Simulation summary

* trigonal Y2Rh3PdIn2 (P3m1): DFT-r2SCAN cell length a 4.513 Å, lattice parameter c 8.860 Å
* orthorhombic Y3GeTe2 (Immm): DFT-r2SCAN cell length a 4.274 Å, b-axis lattice constant 6.057 Å, lattice parameter c 13.09 Å, density ρ 5.826 g/cm^3, average nearest-neighbour interatomic distance 2.953 Å, shortest interatomic distance d_min 2.864 Å
* orthorhombic strontium zinc oxide (SrZnO2) (Pnma): DFT-r2SCAN cell length a 5.831 Å, b-axis lattice constant 3.343 Å, lattice parameter c 11.35 Å, density ρ 5.555 g/cm^3, average nearest-neighbour interatomic distance 2.115 Å, mean bond length at the Sr site for 7-fold coordination 2.610 Å [experiment: a = 5.84, b = 3.35, c = 11.37 Å (diffraction, on the paper's own axes)]
* tetragonal Hf4TiC5 (I4/m), Sc incorporated on the Ti sublattice (ScTi), 1/4 substitution: DFT-r2SCAN cell length a 7.271 Å, lattice parameter c 4.603 Å, average of the 6 shortest interatomic distances from the doping site 2.339 Å, ΔV/V (per-atom volumes) 0.893 %
* monoclinic Ti8ZnSb2 (C2/m): DFT-r2SCAN cell length a 14.94 Å, b-axis lattice constant 4.016 Å, lattice parameter c 6.940 Å, density ρ 5.924 g/cm^3, average nearest-neighbour interatomic distance 2.773 Å, cell angle beta (conventional cell) 111.4 deg
* GeGaSbSe, Au incorporated on the Ge sublattice (AuGe) in a sheet, 1/9 substitution: DFT-r2SCAN cell length a 3.923 Å, thickness d from the bottommost to the topmost atom 4.975 Å, average of the 4 shortest interatomic distances from the doping site 2.644 Å, per-atom area change ΔA/A0 -1.874 %
* alpha-titanium, Cr on a lattice site (CrTi), 1/36 substitution: DFT-PBEsol cell length a 2.894 Å, lattice parameter c 4.577 Å, average of the 12 shortest interatomic distances from the doping site 2.833 Å, ΔV/V (per-atom volumes) -0.711 %
* orthorhombic indium monosulfide (InS) (Pnnm): DFT-r2SCAN cell length a 4.693 Å, b-axis lattice constant 10.67 Å, lattice parameter c 3.964 Å [experiment: a = 4.443, b = 10.642, c = 3.94 Å (diffraction, on the paper's own axes)]
* monoclinic BaSr2CaTe4 (P2/m), Bi incorporated on the Te sublattice (BiTe) (next to 2 Ba, 1 Ca and 3 Sr), 1/16 substitution: DFT-r2SCAN cell length a 8.269 Å, b-axis lattice constant 4.732 Å, lattice parameter c 8.275 Å, average of the 6 shortest interatomic distances from the doping site 3.412 Å, ΔV/V (per-atom volumes) 0.503 %
* post-perovskite magnesium metagermanate (Cmcm), Mn incorporated on the Mg sublattice (MnMg), 1/6 substitution: DFT-r2SCAN cell length a 2.820 Å, b-axis lattice constant 9.387 Å, lattice parameter c 6.950 Å, average of the 8 shortest interatomic distances from the doping site 2.272 Å, ΔV/V (per-atom volumes) 1.178 %
* monoclinic Hg3S2Se (Cm), Ga incorporated on the Hg sublattice (GaHg) (next to 3 S and 1 Se), 1/18 substitution: DFT-r2SCAN cell length a 7.368 Å, b-axis lattice constant 12.78 Å, lattice parameter c 6.888 Å, average of the 4 shortest interatomic distances from the doping site 2.357 Å, ΔV/V (per-atom volumes) -0.601 %
* cubic MnNi3S4 (P-43m), Se incorporated on the S sublattice (SeS), 1/16 substitution: DFT-r2SCAN cell length a 5.120 Å, average of the 4 shortest interatomic distances from the doping site 2.307 Å, ΔV/V (per-atom volumes) 0.756 %
* γ-gallium selenide, Au incorporated on the Se sublattice (AuSe) (site 2 of 2), 1/14 substitution: r²SCAN+D3(BJ) cell length a 3.761 Å, lattice parameter c 23.43 Å, average of the 3 shortest interatomic distances from the doping site 2.526 Å, ΔV/V (per-atom volumes) -2.499 %
* trigonal SrInGeH (P3m1): DFT-r2SCAN cell length a 4.433 Å, lattice parameter c 5.158 Å
* pyrite-type tin dioxide, Ni incorporated on the Sn sublattice (NiSn), 1/16 substitution: DFT-r2SCAN cell length a 5.072 Å, average of the 6 shortest interatomic distances from the doping site 1.938 Å, ΔV/V (per-atom volumes) -1.707 %
* monoclinic LiBaBO3 (P21/c), Ga incorporated on the B sublattice (GaB), 1/8 substitution: DFT-HSE06 cell length a 6.618 Å, b-axis lattice constant 7.216 Å, lattice parameter c 7.407 Å, ΔV/V (per-atom volumes) 2.643 %
* YPd6Cu6 (C2/m): DFT-r2SCAN cell length a 9.868 Å, b-axis lattice constant 8.743 Å, lattice parameter c 4.952 Å
* monoclinic Cd2Zn2Se3Te (Pm): DFT-r2SCAN cell length a 7.342 Å, b-axis lattice constant 4.233 Å, lattice parameter c 13.96 Å
* orthorhombic copper germanate, vanadium incorporated on the Ge sublattice, 1/8 substitution: r²SCAN+D3(BJ) (remark: not the ground state) cell length a 8.224 Å, b-axis lattice constant 2.950 Å, lattice parameter c 4.831 Å, average of the 4 shortest interatomic distances from the doping site 1.765 Å, ΔV/V (per-atom volumes) -0.124 %
* cubic triiron aluminide (Fe3Al) (Fm-3m), Mn incorporated on the Al sublattice (MnAl), 1/8 substitution: DFT-r2SCAN cell length a 5.792 Å, average of the 8 shortest interatomic distances from the doping site 2.462 Å, ΔV/V (per-atom volumes) 0.293 %
* MoPd12Au3 (P4/mmm): DFT-PBEsol cell length a 3.908 Å, lattice parameter c 15.70 Å
* Zr5Zn (P4/mmm), In substituting for Zn, 11.1% In: DFT-r2SCAN cell length a 3.250 Å, lattice parameter c 12.48 Å, average of the 12 shortest interatomic distances from the doping site 3.083 Å, ΔV/V (per-atom volumes) 0.740 %
* BaZn2O3 (Immm), In substituting for Zn, 25% In: DFT-r2SCAN cell length a 3.550 Å, b-axis lattice constant 4.381 Å, lattice parameter c 11.00 Å, average of the 5 shortest interatomic distances from the doping site 2.202 Å, ΔV/V (per-atom volumes) 7.355 %
* hexagonal gallium telluride, Be incorporated on the Ga sublattice (BeGa), 1/16 substitution: r²SCAN+D3(BJ) cell length a 4.066 Å, lattice parameter c 16.63 Å, average of the 4 shortest interatomic distances from the doping site 2.416 Å, ΔV/V (per-atom volumes) -2.392 %